Computed values

formula & space group & functional & remark & result & expt. \\
\hline
cubic elemental chromium & Im$\bar{3}$m, cubic & DFT (PBE) & doubtful & average volume per atom 11.5 A^3/atom & volume = 11.99 Å³/atom (diffraction) \\
hexagonal AlNiHf & P$\bar{6}$2m, hexagonal & LAK & - & electronic density of states near the Fermi level (within about 0.2 eV) 0.349 states/eV per atom & - \\
cubic plumbous fluoride & Fm$\bar{3}$m, cubic & DFT (PBEsol) & - & average volume per atom 17.1 A^3/atom & volume = 17.46 Å³/atom (diffraction) \\
hexagonal dilithium peroxide & P$\bar{6}$2m, hexagonal & DFT (PBE) & - & frequency of the lowest Γ-point optical mode (negative values denote imaginary frequencies) 86.27 cm-1; average high-frequency dielectric constant 2.870; isotropically averaged refractive index n(λ → ∞) 1.694; signed birefringence (n$_ε$ − n$_ω$) 0.303 & - \\